r2SCAN predicts that SnGe2N4 [R-3m] has a bulk elastic modulus of 98 GPa. PBEsol gives orthorhombic PdTe$_{2}$ [#62] a bulk elastic modulus of 76 GPa. When PdTe2 (trigonal layered CdI2-type, P-3m1) is measured, the bulk modulus is 59 GPa (powder, 300 K, high-pressure XRD). r2SCAN gives triclinic B$_{2}$O$_{3}$NH$_{3}$ [#1] a bulk elastic modulus of 59 GPa. r2SCAN+rVV10 predicts that tetragonal GaSbO$_{4}$ [#113] has a bulk elastic modulus of 220 GPa.